Simulation summary

According to DFT-HSE06, NaLiLuSbS₄ in P2/m, No. 10 has a calculated lowest direct bandgap of 2.372 eV and a directional harmonic mean hole mass ⟨1/mh*⟩⁻¹ of 0.355 mₑ.
Measurements on SnS2 (P-3m1) find a refractive index of 2.85 (in the basal plane). At the HSE06+D3(BJ) level, 4H-SnS₂ in P6₃mc, No. 186 shows a threshold energy for strong absorption (10 per micrometer) of 3.384 eV, a reflectance at 589 nm of 21.44 %, an optical constant n at 589 nm of 2.725, an imaginary refractive index (589 nm) of 0.000, an optical constant n at 193 nm of 2.906 and an imaginary refractive index (193 nm) of 1.879.
According to DFT-r2SCAN, Pb3CdSSe3 in P4mm (-0.5% biaxial strain in the (001) plane) has an a-axis lattice constant of 4.247 angstrom, a unit-cell parameter c of 12.04 angstrom, a calculated density of 7.671 g cm⁻³, an average nearest-neighbour interatomic distance of 2.885 angstrom, a shortest Cd–neighbor distance in the first coordination shell of 2.724 angstrom and a longest center-to-vertex distance in the Cd coordination polyhedron of 3.004 angstrom.
According to DFT-PBEsol, BaSrAgBi in F4̄3m, No. 216 (-1% (111) biaxial strain) has a V/N of 32.9 Å^3/atom.
At the PET-OMat-S (machine-learned potential) level, Ga₆AsSb₅ in Pmm2, No. 25 (remark: without LO-TO splitting) shows a highest optical phonon frequency at Γ of 233 1/cm.
At the rev-vdW-DF2 level, Sc2S2Te in Immm (remark: without LO-TO splitting) shows a highest optical phonon frequency at Γ of 335 1/cm.
Experimentally, unstrained CdTe (F-43m) has a volume of 34.01 Å³/atom (diffraction). According to bond-order (force field), wurtzite CdTe in P6₃mc, No. 186 (-1.6% (101̄0) biaxial strain) has a V/N of 33.5 Å^3/atom.
At the DFT-HSE06 level, AgI₃ in R3̄m, No. 166 shows a V/N of 40.7 Å^3/atom.
As measured, TiTe2 (P-3m1) has a = 3.757 Å (CdI2 type) and a density of 6.26 g/cm³ (CdI2 type, X-ray diffraction). At the r²SCAN+D3(BJ) level, 1T-TiTe₂ in P3̄m1, No. 164 shows an a-axis lattice constant of 3.776 angstrom, a unit-cell parameter c of 6.558 angstrom, a calculated density of 6.213 g cm⁻³, an average nearest-neighbour interatomic distance of 2.761 angstrom, a shortest Te–neighbor distance in the first coordination shell of 2.761 angstrom and a longest center-to-vertex distance in the Te coordination polyhedron of 2.761 angstrom.
According to DFT-HSE06, Sn2CdO2I2 in C2/m has a calculated lowest direct bandgap of 2.529 eV.
According to SevenNet-0 (machine-learned potential), Hg4SSe2Te in R3m (+1.5% biaxial strain in the (10-10) plane) has a strain energy Es of 1.974 meV/atom and an avg. in-plane stress (+ = tension) of 0.679 GPa.
According to DFT-PBEsol, CuPtCo₂O₄ in P2/m, No. 10 (remark: doubtful: two programs disagree under PBEsol) has an imaginary refractive index (589 nm) of 2.614 and an imaginary refractive index (193 nm) of 1.688.
According to DFT-r2SCAN, ZrCrN2 in P-6 has a V/N of 10.8 Å^3/atom.
According to DFT-r2SCAN, Cs₂GeCl₃Br in I4mm, No. 107 has an electron effective mass m* of 0.27 mₑ.
According to DFT-HSE06, TaRh₂Al₅ in Cm, No. 8 has an E_form of -0.62 eV/atom.
At the HSEsol level, Cs2MgCdAg2S4 in C222 shows a calculated lowest direct bandgap of 3.154 eV and a median energy of optical excitations of 6.793 eV.
Experimentally, unstrained AgCrP2S6 (P2/c) has a volume of 20.25 Å³/atom (293 K, diffraction). At the rev-vdW-DF2 level, AgCrP₂S₆ in P2/c, No. 13 (uniaxial strain ∥ [001]: +1.2%) (remark: not the ground state) shows a V/N of 20.3 Å^3/atom.
At the optB88-vdW level, Cd₃AsCl₃ in Pm, No. 6 shows a calculated lowest direct bandgap of 0.694 eV.
At the r²SCAN+rVV10 level, NbSn₂S₆ in P3̄1m, No. 162 shows a V/N of 22.6 Å^3/atom.
According to DFT-HSE06, NbZn₂Al in P4/mmm, No. 123 has a density of states N(E) averaged over approximately EF ± 0.2 eV of 0.162 states/eV per atom and a mean carrier speed at the Fermi energy of 9.589 10⁵ m/s.
According to SCAN, half-Heusler TiCoAs has a V/N of 14.2 Å^3/atom.
According to vdW-DF-cx, PdSBr in C2/m, No. 12 (-1.5% (001) biaxial strain) has a strain energy Es of 2.831 meV/atom and an avg. in-plane stress (+ = tension) of -1.439 GPa.
At the SevenNet-l3i5 (machine-learned potential) level, TiSiO₄ in Cmmm, No. 65 shows a minimum optical phonon frequency ω_min at the Γ point (imaginary modes negative) of 143.0 1/cm.
In the lab, unstrained ZrFe2 (Fd-3m) shows a volume of 14.83 Å³/atom (diffraction). According to EAM (force field), cubic Laves phase ZrFe₂ (-1.5% (001) biaxial strain) has a V/N of 13.4 Å^3/atom.